Calculated properties

With r2SCAN meta-GGA, we obtain for PtGeO in Pca2_1, No. 29 a mass per unit volume of 11.25 g/cm³, an average nearest-neighbor distance ⟨d_NN⟩ of 1.979 Å, a lattice constant a of 5.513 Å, a lattice parameter b of 5.543 Å, a unit cell dimension c of 5.483 Å and an average of the 4 shortest interatomic distances from the O site of 2.192 Å.
With BEEF-vdW, we obtain for Ta5Ru in C2/m (-1.5% biaxial strain in the (001) plane, other dimensions held) a density of electronic states g(E) within roughly 0.2 eV on either side of the Fermi level of 0.693 states/eV per atom.
Calculations on Pt3TiTeSe7 in Cm (+1.6% biaxial strain in the (001) plane) with HSE06+D3(BJ) yield a calculated electronic band gap of 0.0 eV.
Calculations on CsClF in I4/mmm, No. 139 with BEEF-vdW yield a minimum optical phonon frequency ω_min at the Γ point (imaginary modes negative) of 34.87 cm-1.
Calculations on Lu3NiGa2Zn3 in P-62m, No. 189 with r2SCAN meta-GGA yield a mass per unit volume of 9.380 g/cm³, an average nearest-neighbor distance ⟨d_NN⟩ of 2.648 Å, a lattice constant a of 6.740 Å, a unit cell dimension c of 4.136 Å and an average of the 6 shortest interatomic distances from the Zn site of 2.645 Å.
Calculations on CGa4Cl6O in R3m, No. 160 with DD-PBE0 yield a calculated minimum direct band gap of 4.388 eV.
In experiments on C8H8N18O8 (P-1), the volume is 10.31 Å³/atom (85 K, diffraction). With rVV10, we obtain for C8H8N18O8 in P-1, No. 2 an average volume per atom of 10 Å³/atom.
Calculations on Bi2TeO6 in Aea2, No. 41 ((001) plane strained biaxially by +0.75%) with r2SCAN meta-GGA yield a longest O bond length in the first coordination shell of 2.418 Å and an out-of-plane strain ε_⊥ for the (001) orientation of -0.381 %.
Measurements on unstrained AgGaS2 (I-42d) find a band gap of 2.64 eV (300 K, direct, absorption). With HSE06 hybrid DFT, we obtain for AgGaS2 in P3m1 (-1.5% uniaxial strain along [11-20]) a calculated minimum direct band gap of 1.650 eV, an orientationally averaged effective hole mass (harmonic average) of 0.698 m₀, a strain energy of -3.381 meV/atom and a uniaxial stress σ (positive in tension) of 1.800 GPa.
Calculations on PbCd2SSe2 in P3m1 with mBEEF (remark: doubtful: it includes the strain energy of another functional's geometry) yield a formation enthalpy of -0.5 eV/atom.
Calculations on Zr2MnIr2CuAl2 in Fmm2 (+2.25% biaxial strain in the (100) plane, other dimensions held) with MS-PBEl yield a density of electronic states g(E) within roughly 0.4 eV on either side of the Fermi level of 0.379 states/eV per atom.
Calculations on C16H11BrO in P2_1/c, No. 14 (under 1 GPa) with r2SCAN+D3(BJ) yield an orientationally averaged effective hole mass (harmonic average) of 3.472 m₀.
Calculations on Ba2FeTaO6 in P4/mmm, No. 123 (in the Sr2FeTaO6 lattice) with DFT (PBEsol) yield a magnetic moment per atom of 0.4 μB per atom.
Calculations on Ta4Nb5 in P-3m1, No. 164 with HSE06 hybrid DFT yield a calculated electronic band gap of 0.0 eV.
With LAK, we obtain for RbK4AuAs2 in R-3m, No. 166 (remark: doubtful) an orientationally averaged effective hole mass (harmonic average) of 0.983 m₀.
In the lab, unstrained ZnO (wurtzite, P63mc) shows a band gap of 3.37 eV. With DFT-LDA, we obtain for ZnO in P3m1 (+3.6% biaxial strain in the (0001) plane) a calculated electronic band gap of 0.7 eV.